We ran GGA-PBEsol on SnMoSe₂S₂ (space group P3m1) and found that its N(EF) is 0.267 states/eV per atom.
When Sn₃Ge₃N₈ (space group R3) is calculated with GGA-PBEsol, the me* is 0.13 m_e.
When NaCl-type BaSe (+3.6% [111] uniaxial strain, lateral dimensions fixed) is calculated with RPBE, the calculated bandgap is 2.09 eV. Experimentally, unstrained BaSe (Fm-3m) has a band gap of 3.6 eV.
We ran HSE on a free-standing 2D crystal of Hf₃TiSe₈ (uniaxial strain of +1% in the sheet plane, transverse to the shortest primitive vector, no Poisson relaxation) and found that its calculated minimum vertical band gap is 0.979 eV.
When KIn2CSb (space group P4mm) is calculated with PET-OMat-S (machine-learned potential), the enthalpy of formation is 0.50 eV/atom.
When Ga₂AlPSb₂ (space group P3m1) (+1.5% isotropic strain within the (0001) plane) is calculated with r²SCAN+rVV10, the D(E) averaged from about 0.2 eV below to about 0.2 eV above EF is 0.035 states/eV per atom.
When NbWSSe3 (space group P3m1) (+3% biaxial strain in the (0001) plane, other dimensions held) is calculated with GGA-PBE, the calculated bandgap is 0.00 eV.
When A15 Cr₃Si (P = 4 GPa) is calculated with optB88-vdW, the D(E) averaged from about 0.2 eV below to about 0.2 eV above EF is 0.700 states/eV per atom.
When ilmenite-type NaBiO₃ is calculated with GGA-PBE, the cell parameter a is 5.673 Å, the lattice constant c is 16.28 Å, the mass density is 6.146 g/cm³, the mean nearest-neighbour distance is 2.182 Å, the shortest Bi–neighbor distance in the first coordination shell is 2.130 Å and the longest Bi–X distance (X = first-shell neighbor) is 2.179 Å. Experiment gives NaBiO3 (R-3) a = 5.567, c = 15.989 Å (ilmenite, powder neutron diffraction) and a density of 6.5 g/cm³ (given as relative density).
We ran GGA-PBEsol on K₂TaNbO₆ (space group P4mm) (remark: doubtful) and found that its me* is 0.40 m_e.
We ran GGA-PBE on CsLiCoF₄ (space group P4/mmm) (P = 4.5 GPa) (remark: doubtful) and found that its volume per atom is 15.2 Å³/atom.
We ran r²SCAN on Cd2ZnTe3 (space group Imm2) and found that its mass density is 5.665 g/cm³, its mean nearest-neighbour distance is 2.714 Å, its cell parameter a is 4.516 Å, its cell parameter along the b axis is 13.59 Å, its lattice constant c is 6.430 Å and its average of the 4 shortest interatomic distances from the Te site is 2.777 Å.
When MnAg₃ (space group Cmmm) is calculated with GGA-PBE (remark: not the ground state; doubtful: it includes the strain energy of another functional's geometry), the enthalpy of formation is 0.22 eV/atom.
We ran GFN1-xTB (tight binding) on Ti₄CN₃ (space group R3̄m) (-4.5% isotropic strain within the (0001) plane) and found that its strain energy per atom is 54.52 meV atom⁻¹ and its average in-plane stress (tensile positive) is -22.38 GPa.
When Mg₂Mn₃AlSe₈ (space group R3̄m) is calculated with GGA-PBE, the D(E) averaged from about 0.4 eV below to about 0.4 eV above EF is 0.337 states/eV per atom, the spin polarisation near the Fermi level is 80.62 % and the largest local magnetic moment (spin contribution) is 3.793 μB.
When BaSe₃ (space group P4̄2₁m) (+0.75% isotropic strain within the (001) plane) is calculated with HSE06@PBE, the calculated minimum vertical band gap is 1.908 eV. In the lab, unstrained BaSe3 (P-421m) shows a smallest direct gap of 1.7 eV (powder, optical absorption edge).